* A-type Nd$_2$O$_3$: DFT (PBEsol) magnetic moment 1.20 μB per atom
* NiAl [Pm$\bar{3}$m], at the lattice parameters of PdAl: DFT (r2SCAN) magnetic moment 0.00 μB per atom
* W$_4$CoCu [R$\bar{3}$m]: DFT-LDA magnetic moment 0.00 μB per atom
* RhCo$_6$Ni$_5$ [P3m1]: DFT-LDA magnetic moment 1.14 μB per atom
* NiO [R$\bar{3}$m]: LDA+U magnetic moment 0.00 μB per atom
* ScCr5Sn2C2 [I4/mmm]: DFT (r2SCAN) magnetic moment 1.33 μB per atom
* double perovskite Sr2CuTeO6, +0.8% biaxial strain parallel to (001): DFT (r2SCAN) magnetic moment 0.10 μB per atom
* CuAl2-type CrSb$_2$, AFM stacking of FM (110) layers: revTPSS magnetic moment 0.00 μB per atom; vs measured: CrSb2 (I4/mcm): saturation moment per atom = 0.4 μB (saturation moment)
* MnFe$_2$Ni [P4/mmm], uniaxially strained by +2% along [001]: revPBE (remark: doubtful) magnetic moment 0.70 μB per atom
* VPtSe2Te2 [No. 156], in the unit cell of TaPtSe2Te2: DFT (PBE) magnetic moment 0.21 μB per atom
* VW$_2$MoS$_8$ [P3m1], at the lattice parameters of TaW$_2$MoS$_8$: DFT-LDA magnetic moment 0.03 μB per atom
* Sr$_3$CoIrO$_6$ [R$\bar{3}$c]: DFT (PBE) magnetic moment 0.36 μB per atom
* PtRhCo$_2$ [R$\bar{3}$m]: DFT-LDA magnetic moment 1.16 μB per atom
* BaGd$_2$Te$_4$ [Pnma]: PBE+U magnetic moment 0.00 μB per atom
* LiFe$_2$AgO$_6$ [R32]: SCAN magnetic moment 0.60 μB per atom
* CrPtTe4 [P2/m], at 8 GPa: hybrid DFT (HSE06) magnetic moment 0.48 μB per atom
* L12 Fe$_3$Au: WC magnetic moment 1.96 μB per atom
* YTi4Cu3O12 [Im-3], +0.8% uniaxial strain along [111]: DFT (PBEsol) magnetic moment 0.00 μB per atom
* MnCoP [P$\bar{6}$2m], biaxially strained by +2.4% in the (0001) plane: WC magnetic moment 1.02 μB per atom; vs measured: unstrained MnCoP (Pnma): net moment = 1.01 μB/atom (from the magnetisation)
* W$_2$VN$_3$ [Immm], at the lattice parameters of Nb$_2$VN$_3$: revPBE magnetic moment 0.29 μB per atom
* Cr2MoO9 [Cmmm], on the lattice of W2MoO9: DFT (PBE) magnetic moment 0.04 μB per atom
* NaLi$_2$VO$_4$ [Pmn2$_1$]: DFT (r2SCAN) magnetic moment 0.00 μB per atom
* NiFe [R-3m]: revPBE magnetic moment 1.68 μB per atom; vs measured: Fe0.5Ni0.5 (alloy, Fm-3m): saturation moment per atom = 1.65 μB (magnetisation)
* MnSnN2 [P3m1], -0.75% biaxial strain in the (0001) plane: rev-vdW-DF2 magnetic moment 0.57 μB per atom
* CrZrCN [R3m]: DFT (r2SCAN) (remark: not the ground state) magnetic moment 0.67 μB per atom
* LaCoO3 [Imma]: DFT (PBEsol) magnetic moment 0.25 μB per atom; vs measured: LaCoO3 (phase not stated): saturation moment per atom = 0.14 μB (film, 10 K, epitaxially strained on LSAT(111))
* PdFeCo3Ni3 [P4mm]: DFT (PBEsol) magnetic moment 1.26 μB per atom
* MoReTe$_4$ [P$\bar{6}$m2]: PBE+D3(BJ) magnetic moment 0.08 μB per atom
* RuCoNi$_2$Al$_4$ [R$\bar{3}$m], biaxially strained by -1.6% in the (0001) plane: DFT-LDA magnetic moment 0.00 μB per atom
* Bi4FeAl7O18 [P2]: DFT (r2SCAN) magnetic moment 0.17 μB per atom
* Fe$_2$Ni$_3$ [I4/mmm]: DFT (PBE) magnetic moment 1.49 μB per atom; vs measured: Fe0.4Ni0.6 (alloy, Fm-3m): saturation moment per atom = 1.45 μB
* WTi$_2$CrN$_4$ [P$\bar{3}$m1], at the lattice parameters of WMo$_2$CrN$_4$: DFT (PBE) magnetic moment 0.25 μB per atom